{"compound": "BaEu3O4", "space_group": "Pm-3m", "method": "PBE", "length of lattice vector a [Å]": 5.213, "mass density [g/cm3]": 7.706, "average nearest-neighbor distance [Å]": 2.606}
{"compound": "In4Se3S", "space_group": "P3m1", "method": "r2SCAN+D3(BJ)", "directional harmonic mean hole mass ⟨1/mh*⟩⁻¹ [m_e]": 0.260, "arithmetic mean of the Voigt and Reuss shear moduli [GPa]": 15.25, "VRH-averaged elastic modulus E [GPa]": 38.67, "elastic constant C11 [GPa]": 71.91, "elastic constant C12 [GPa]": 23.94}
{"compound": "MnPb", "space_group": "P213", "method": "PET-OMat-S (machine-learned potential)", "E_form [eV atom⁻¹]": 0.4}
{"compound": "Pt6ZnSn", "space_group": "P4/mmm", "system": "+2.4% axial strain along [001] at fixed cross-section", "method": "PBE", "average nearest-neighbor distance [Å]": 2.798, "smallest first-neighbour distance of tin [Å]": 2.824, "longest Sn–neighbour distance in the first coordination sphere [Å]": 2.885}
{"compound": "TiRu3Al6", "space_group": "Amm2", "method": "PBE", "remark": "doubtful: it includes the strain energy of another functional's geometry", "E_form [eV atom⁻¹]": -0.5}
{"compound": "InGaAlAs3", "space_group": "P3m1", "method": "GFN1-xTB (tight binding)", "volume [Å3/atom]": 24}
{"compound": "TaW3", "space_group": "Fm-3m", "method": "EAM (force field)", "lowest zone-centre optic mode frequency (negative when imaginary) [1/cm]": 168.3}
{"compound": "alpha-cobalt sulfate", "system": "+1.2% (100) biaxial strain", "method": "r2SCAN", "largest single-site spin moment (m_max) [Bohr magnetons]": 2.734, "energy difference ΔE with respect to the unstrained lattice [meV per atom]": 0.766, "average in-plane normal stress (+ tensile, − compressive) [GPa]": 1.384, "observed": "unstrained CoSO4 (CrVO4 type, Cmcm): ordered moment = 3.3 μB (for Co)"}
{"compound": "SnBi2P2I2", "space_group": "R3m", "method": "rev-vdW-DF2", "density of states N(E) averaged over approximately EF ± 0.2 eV [states/eV per atom]": 0.583}
{"compound": "ZrTi5N6", "space_group": "C2/m", "system": "+2.4% axial strain along [100] at fixed cross-section", "method": "revTPSS", "density of states N(E) averaged over approximately EF ± 0.4 eV [states/eV per atom]": 0.420}
{"compound": "InGaNAs", "space_group": "P3m1", "system": "+2.4% strain applied along the [0001] axis", "method": "PBE", "density of states N(E) averaged over approximately EF ± 0.2 eV [states/eV per atom]": 0.117}
{"compound": "MnFeCoSn", "space_group": "F-43m", "method": "LDA", "density of states N(E) averaged over approximately EF ± 0.2 eV [states/eV per atom]": 0.871, "average band velocity magnitude at EF [10⁵ m/s]": 1.504, "DOS spin polarization near EF [%]": 67.35, "largest single-site spin moment (m_max) [Bohr magnetons]": 2.741}
{"compound": "Ti3ZrO8", "space_group": "P-4m2", "system": "in the unit cell of Hf3ZrO8", "method": "GW (G0W0 from PBE)", "calculated minimum direct band gap [eV]": 3.339}
{"compound": "Zn3GeTe", "space_group": "Pmmm", "method": "LDA", "calculated bandgap energy [eV]": 0.0}
{"compound": "MgCdTe2", "space_group": "P3m1", "method": "LDA", "remark": "without LO-TO splitting", "highest Γ-point phonon frequency [1/cm]": 252}
{"compound": "SrMg2Pb", "space_group": "P4/mmm", "method": "r2SCAN", "length of lattice vector a [Å]": 3.910, "length of lattice vector c [Å]": 7.949, "mass density [g/cm3]": 4.693, "average nearest-neighbor distance [Å]": 3.308}
{"compound": "InGaPSb", "space_group": "P3m1", "method": "PBE+SOC", "density of states N(E) averaged over approximately EF ± 0.2 eV [states/eV per atom]": 0.135}
{"compound": "MgZn3O4", "space_group": "Pm", "system": "+0.75% shear strain between [001] and [100]", "method": "PBE0@PBE", "calculated bandgap energy [eV]": 3.8, "observed": "Mg0.25Zn0.75O (alloy, wurtzite, P63mc): band gap = 3.8 eV (film, 300 K, optical absorption)"}
{"compound": "Al2Ga2P3As", "space_group": "Pm", "system": "-0.8% strain applied along the [100] axis", "method": "PBEsol", "average electron effective mass [m_e]": 0.30}
{"compound": "zinc-blende cadmium selenide", "space_group": "F-43m", "method": "LDA", "volume [Å3/atom]": 27, "observed": "CdSe (P63mc): volume = 28.05 Å³/atom (diffraction)"}
{"compound": "PbSi9", "space_group": "I-4", "system": "+3.6% shear strain between [110] and [001]", "method": "WC", "calculated minimum direct band gap [eV]": 0.879}
{"compound": "Ba3BPO3", "space_group": "P63/mmc", "system": "+1% (0001) biaxial strain", "method": "LDA", "mean electronic dielectric constant ε∞": 5.304, "mean long-wavelength refractive index": 2.303}
{"compound": "Na3F2Cl", "space_group": "C2/m", "method": "PBEsol", "remark": "doubtful", "directional harmonic mean hole mass ⟨1/mh*⟩⁻¹ [m_e]": 4.659}
{"compound": "cubic perovskite cesium tin bromide", "system": "+0.5% (110) biaxial strain", "method": "PBEsol", "energy difference ΔE with respect to the unstrained lattice [meV per atom]": 0.178, "average in-plane normal stress (+ tensile, − compressive) [GPa]": 0.176}
{"compound": "o-hafnium oxide", "space_group": "Pca21", "system": "-1.6% strain applied along the [010] axis", "method": "PBE", "volume [Å3/atom]": 11, "observed": "unstrained HfO2 (P21/c): volume = 11.53 Å³/atom (diffraction)"}
{"compound": "CsCl-type TlI", "space_group": "Pm-3m", "method": "r2SCAN+rVV10", "arithmetic mean of the Voigt and Reuss shear moduli [GPa]": 10.32, "VRH-averaged elastic modulus E [GPa]": 26.93, "relative energy E_rel (reference: Cmcm structure) [meV per atom]": 9.40, "Voigt-Reuss-Hill Poisson ratio ν_VRH": 0.304, "aggregate compressional wave velocity VP [km s⁻¹]": 2.220}
{"compound": "Fe7Co6Ni", "space_group": "P2/m", "system": "+0.5% (001) biaxial strain", "method": "revPBE", "density of states N(E) averaged over approximately EF ± 0.4 eV [states/eV per atom]": 0.753, "DOS spin polarization near EF [%]": -62.28, "largest single-site spin moment (m_max) [Bohr magnetons]": 2.807}
{"compound": "double perovskite Ba2CaMoO6", "method": "r2SCAN", "calculated bandgap energy [eV]": 2.5}
{"compound": "SnSiGe2", "space_group": "P-4m2", "system": "+2.4% strain applied along the [001] axis", "method": "PET-MAD-S 1.6 (machine-learned potential)", "lowest zone-centre optic mode frequency (negative when imaginary) [1/cm]": 48.84}
{"compound": "Zr10AlPb6Sn", "space_group": "P-31m", "method": "MACE-MPA-0 (machine-learned potential)", "remark": "without LO-TO splitting", "highest Γ-point phonon frequency [1/cm]": 303}
{"compound": "In6WO12", "space_group": "R-3", "system": "+1% strain applied along the [1-100] axis", "method": "PBEsol", "calculated minimum direct band gap [eV]": 2.128}
{"compound": "In5Sc3N8", "space_group": "P222", "method": "PBEsol", "calculated bandgap energy [eV]": 1.1}